Calculated properties

PBE predicts that the (11-20) ordered Sc0.75In0.25N surface in R-3m, No. 166 (8.0 Å film) has an EA of 3.18 eV. LDA gives NiAuSn8 in C222, No. 21 a formation energy per atom of -0.14 eV per atom. PBE+D3(BJ) gives a nanosheet of LiBiCl4 in C2/m, No. 12 (2 layers) a cleavage energy of 0.19 J/m^2. PBEsol predicts that Ba-site La in BaMn2As2 in I4/mmm, No. 139 (1 in 5) has a total spin magnetic moment of the cell of 0.001 Bohr magnetons and a maximum site-projected spin moment of 3.164 Bohr magnetons. PBE gives Sb-site Sn in ordered GaP0.5As0.25Sb0.25 in R3m, No. 160 (1 in 4) a cell parameter a of 4.039 Å, a c-axis lattice parameter of 40.22 Å, an average of the 4 shortest interatomic distances from the doping site of 2.597 Å and a volume change per atom of -0.314 %. MACE-MPA-0 (machine-learned potential) gives a neutral O vacancy (site 4 of 4) in Y2TaNbO8 in C2 (24-atom cell, from the pure elements) a defect formation enthalpy ΔHf of 5.84 eV. RPBE predicts that a neutral Si-on-Ti antisite in TiSi2O6 in C2 (36-atom cell, from the pure elements) (remark: doubtful: it includes the strain energy of another functional's geometry) has a defect formation enthalpy ΔHf of 0.91 eV. PBEsol gives Cd6ZnTe7 in Cm a formation energy per atom of -0.38 eV per atom. RPBE gives AuCuSn2 in P-3m1, No. 164 (remark: doubtful: it includes the strain energy of another functional's geometry) a formation energy per atom of 0.03 eV per atom. WC gives the (10-10) YNiAl surface in P-62m, No. 189 (6.0 Å film) a N(E) within ~0.2 eV of EF of 0.851 states/eV per atom. r2SCAN gives Ti substituting for Nb in rhombohedral KNbO3 in R3m (1 in 7) (remark: doubtful: it includes the strain energy of another functional's geometry) a ΔE_sub of 1.22 eV. PBE predicts that a (110)-oriented film of ordered Hg0.5Mg0.5S (about 11 Å thick ({100} on the underlying cubic axes)) has an electron work function of 4.86 eV. PBEsol predicts that a neutral Mn vacancy in MnFeCoSi in F-43m (32-atom cell, from the pure elements) (remark: doubtful: it includes the strain energy of another functional's geometry) has a defect formation enthalpy ΔHf of 0.49 eV. PBEsol gives the (010) InSc2BN4 surface in Cm, No. 8 (6.9 Å film) (remark: doubtful: the cells may differ in a second way, such as a distortion that only some of them made, so their differences needn't come from the stated change) an EA of 2.57 eV. In experiments on Sb2Se3 (Pnma), the electron affinity is 4.15 eV. LDA predicts that a sheet of rhombohedral Sb2Se3 in R-3m (1 layer) has an EA of 5.19 eV. HSE06 predicts that a nanosheet of In3TeSeS in Cm, No. 8 (2 layers) (remark: doubtful) has an EA of 4.17 eV. HSEsol gives a nanosheet of ordered AlSe0.5S0.5 a calculated electronic band gap of 2.73 eV. r2SCAN+D3(BJ) gives a nanosheet of TiPBr in P3m1, No. 156 (1 layer) a formation energy per atom of -0.95 eV per atom. PBE predicts that Si-site Ga in Co2FeSi in Fm-3m, No. 225 (1 in 8) has a cell parameter a of 5.634 Å, an average of the 8 shortest interatomic distances from the doping site of 2.486 Å and a volume change per atom of 0.755 %. HSE06@PBE predicts that the (11-20) HfSiC2 surface in R3m, No. 160 (9.8 Å film) has an EA of 2.62 eV. PBE predicts that the (10-10) Hf2CN surface in P-3m1, No. 164 (11.0 Å film) has a N(E) within ~0.2 eV of EF of 0.494 states/eV per atom. r2SCAN gives chalcopyrite BeSiAs2 in I-42d, No. 122 a cell parameter a of 5.338 Å, a c-axis lattice parameter of 10.65 Å, a mass per unit volume of 4.091 g/cm³, an avg. NN distance rNN of 2.285 Å and a shortest interatomic distance of 2.259 Å. LDA gives the (110) B2 CoAl surface (11.9 Å film) a N(E) within ~0.2 eV of EF of 0.475 states/eV per atom. PBE predicts that a neutral Hf vacancy in LaAgHf2O6 in Pmn21 (40-atom cell) has a calculated maximum bandgap in the neighbourhood of the Fermi energy of 2.565 eV and a calculated occupied-unoccupied gap of 0.337 eV. PBE0@PBE predicts that ordered W0.5Mo0.5Te0.5Se1.5 in Cm, No. 8 has a calculated maximum bandgap in the neighbourhood of the Fermi energy of 1.896 eV and a calculated occupied-unoccupied gap of 1.896 eV. PBEsol predicts that the (100) Sc2AlN3 surface in C2/m, No. 12 (13.8 Å film) has an avg. NN distance rNN of 2.066 Å, a vertical distance between the film's topmost and bottommost nuclei of 12.30 Å and a shortest interatomic distance of 1.919 Å. PBEsol gives BiSbSTe2 in Cm, No. 8 (remark: doubtful: the gap is so narrow that the bands may be inverted) an orientationally averaged effective hole mass (harmonic average) of 0.208 m₀. PBEsol predicts that ordered In0.8Ga0.2As in Cm, No. 8 has a cell parameter a of 7.364 Å, a cell parameter along the b axis of 4.252 Å and a c-axis lattice parameter of 17.52 Å. Measurements on Ag2Te (P21/c) find a volume of 22.56 Å³/atom (297 K, diffraction). PBEsol gives β-Ag2Te in P21/c an average volume per atom of 21.8 Å3/atom. optB88-vdW predicts that a nanosheet of 6R-TaS2 in R3m, No. 160 (2 layers) has a calculated electronic band gap of 0.00 eV. PBEsol predicts that the (0001) hexagonal Na3Bi surface in P63/mmc, No. 194 (4.8 Å film) has an ionization potential (IP) of 2.77 eV. PET-OMat-S (machine-learned potential) gives a neutral vacancy on the Zn sublattice (site 3 of 3) in MgZn2O3 in P2/m, No. 10 (48-atom cell, from the pure elements) a defect formation enthalpy ΔHf of 3.72 eV.